DFT results

crystal	symmetry	system	method	remark	result	observed
trigonal CsRhSe2	P-3m1	-	PET-OMat-S (machine-learned potential)	-	E_form -0.66 eV per atom	-
VNi6In	P4/mmm	-	SCAN	-	DOS within ~0.2 eV of E_F 0.346 states/eV per atom	-
rhombohedral PdAu2Zn2	R-3m	(0001) in-plane biaxial strain of -1.5%	DFT (LDA)	-	DOS within ~0.2 eV of E_F 0.221 states/eV per atom	-
monoclinic LuNbS3O	C2	-	DFT (r2SCAN)	-	ρ 5.252 g/cm3; mean NN distance 2.246 Å; unit-cell edge length a 7.849 Å; unit cell dimension b 15.07 Å; length of lattice vector c 5.482 Å; interaxial angle β in the conventional cell 132.2 degrees	-
tetragonal ordered Mg0.8Zn0.2O	I4/m	-	DFT (LDA)	-	mean clamped-ion dielectric constant 3.504; long-wavelength index of refraction (isotropic average) 1.872; signed birefringence (n_ε − n_ω) 0.021	-
HgZn3Se2Te2	Pm	-	hybrid DFT (HSE06)	-	E_form -0.61 eV per atom	-
tetragonal BeMgSe2	P-4m2	-	DFT (PBEsol)	-	ε_s 8.2	-
orthorhombic BaSrPd2Ge6	Amm2	-	SevenNet-l3i5 (machine-learned potential)	-	average volume per atom 21.9 Å³/atom	-
tetragonal Y6Co4NiPd	I4/mmm	under uniaxial strain of +2.4% in the [100] direction	r2SCAN+rVV10	-	DOS within ~0.4 eV of E_F 0.471 states/eV per atom; spin polarization near the Fermi level 19.06 %; largest local spin magnetic moment μ_spin 1.383 μB	-
monoclinic TlIn3P2Bi2	C2	-	DFT (r2SCAN)	-	average volume per atom 32.0 Å³/atom	-
orthorhombic Rb2PtSe2	Immm	-	DFT (r2SCAN)	-	ε_s 8.6	-
rhombohedral Hf2V3Pt	R-3m	-	r2SCAN+D3(BJ)	-	E_form -0.48 eV per atom	-
cubic MgLuScIn	F-43m	-	DFT (PBEsol)	-	electron-phonon resistivity at 300 K 26.5 μΩ·cm	-
tetragonal Hf2Au3Rh	P4mm	-	MACE-MPA-0 (machine-learned potential)	-	lowest optical-branch frequency at the BZ center (negative for an imaginary mode) 65.85 cm-1	-
tetragonal Mg2AgInSe4	I-42m	-	DFT (r2SCAN)	-	unit-cell edge length a 6.076 Å; length of lattice vector c 11.77 Å; ρ 4.488 g/cm3; mean NN distance 2.591 Å	-
rhombohedral Ta3N2	R-3c	-	DFT (PBEsol)	-	E_form -1.10 eV per atom	-
orthorhombic HfF4	Fdd2	-	DFT (PBEsol)	doubtful	average volume per atom 14.9 Å³/atom	HfF4 (C2/c): volume = 11.89 Å³/atom (diffraction)
rhombohedral ordered Cd0.2Zn0.8Te	R3m	-	hybrid DFT (HSE06)	-	computed electronic band gap 1.89 eV	-
Nb3Rh	P4/mmm	-	RPA@r2SCAN	-	energy per atom referenced to the Pm-3n structure 50.36 meV per atom	-
tetragonal CsNaMgSe2	I-4m2	-	AM05	-	median of the energy distribution of optical transitions 5.578 eV	-
cubic TiIrBi	F-43m	-	PET-OMAD-S (machine-learned potential)	without LO-TO splitting	highest Γ-point phonon frequency 195 cm-1	-
trigonal Ta2NbRh9	P-3m1	-	DFT (r2SCAN)	-	DOS within ~0.4 eV of E_F 0.555 states/eV per atom	-
cubic KLiRbIrH6	F-43m	-	B1WC	-	average volume per atom 13.8 Å³/atom	-
orthorhombic BeMg4Se3Te2	Imm2	-	DFT (r2SCAN)	-	computed minimum direct energy gap 2.552 eV	-